Compound, Symmetry, System, Theory, Computed bandgap energy [eV], experiment
monoclinic Tl₂PbBr₂I₂, "C2/m, no. 12", -, DFT-PBEsol, 1.9, -
rock-salt TiN, Fm-3m, "+2.4% biaxial strain in the (111) plane, other dimensions held", DFT-PBEsol, 0.0, "unstrained TiN (rock-salt (B1), Fm-3m): band gap = 0 eV (a metal, no gap)"
monoclinic MgCd₂ZnSO₃, "Pm, no. 6", -, DFT-HSE06, 1.7, -
stannite Cu₂HgSiTe₄, -, -, DFT-HSE06, 0.8, -
hexagonal GaAl₂N₃, "P6₃mc, no. 186", ε_biax = -1% in the (0001) plane, DFT-HSE06, 4.6, "GaAl2N3 (alloy, P63mc): band gap = 4.87 eV (film, optical transmittance and reflectance)"
Mg5CdO6, P-6m2, on the lattice of Mg5ZnO6, LDA+U, 1.8, -
CaAg4P2, Cmmm, at 2.5 GPa, DFT (LDA), 0.0, -
trigonal CaInMnF₆, "P312, no. 149", -, PBEsol+DMFT, 0.0, -
monoclinic K₂CaGe₂S₄, "C2/m, no. 12", -, DFT-r2SCAN, 1.1, -
δ-Al₃Ni₂, "P-3m1, no. 164", -3% strain applied along the [11-20] axis, DFT-HSE06, 0.0, -
tetragonal Cu₄As, "I4/m, no. 87", -, DFT-r2SCAN, 0.0, -
orthorhombic Ru₂PtNi, "Cmmm, no. 65", ε_biax = +2.4% in the (100) plane, HSE03, 0.0, -
tetragonal CuCdSn₂Sb₄, "I-4, no. 82", -, DFT-r2SCAN, 0.0, -
Al4PSb3, I-42m, -, vdW-DF-cx, 1.0, -
tetragonal Rb₂Cd₂F₄BrCl, "I4mm, no. 107", at 0.5 gigapascals, DFT-PBEsol, 3.0, -
tetragonal MgCdPb₂P₄, "I-4, no. 82", -, HSEsol+SOC, 0.5, -
monoclinic CdZn₂SeTe₂, "P2, no. 3", -1.2% strain applied along the [010] axis, DFT-HSE06, 1.0, -
orthorhombic TiRuGa, "Imma, no. 74", lattice parameters set to ScRuGa values, DFT-PBEsol, 0.0, -
orthorhombic CaGa₂Se₄, "Cccm, no. 66", -, GLLB-SC, 3.0, -
trigonal GaAlSeS, "P3m1, no. 156", ε_biax = -3% in the (0001) plane, r²SCAN+rVV10, 1.7, -
hexagonal NaBeSb, "P6₃/mmc, no. 194", -, DFT-PBEsol, 0.9, -
tetragonal NaMgBN₂, "I-4m2, no. 119", -, BLYP, 1.9, -
tetragonal Rb₂CdF₂I₂, "I4/mmm, no. 139", -, PBEsol+D3(BJ), 2.5, -
orthorhombic BaSrAl₄S₄Se₄, "C222, no. 21", at 4 gigapascals, DFT-HSE06, 4.3, -
tetragonal SiCl₄, "I-42m, no. 121", lattice parameters set to SiBr₄ values, HSE06+D3, 7.2, -
NiSiP, F-43m, -, HSEsol, 0.0, -
monoclinic Cs₂KInCl₄, "P2/m, no. 10", -, DFT-HSE06, 4.1, -
cubic Mg₃NSb, "Pm-3m, no. 221", "biaxially strained by +1.6% in the (001) plane, cell otherwise fixed", LAK, 1.0, "Mg3NSb (Pm-3m): smallest direct gap = 1.3 eV (film, 295 K, optical absorption onset)"
antiperovskite Ca₃SnO, "Pm-3m, no. 221", -, r²SCAN0, 1.3, -
Al4Si4As3P, Cm, -, DFT-HSE06, 1.7, -
tetragonal Ba₅Au₂O₈, "I4/mmm, no. 139", -, HSE12s, 3.1, -
rhombohedral Bi₇Sb, "R3m, no. 160", -, DFT-HSE06, 0.0, -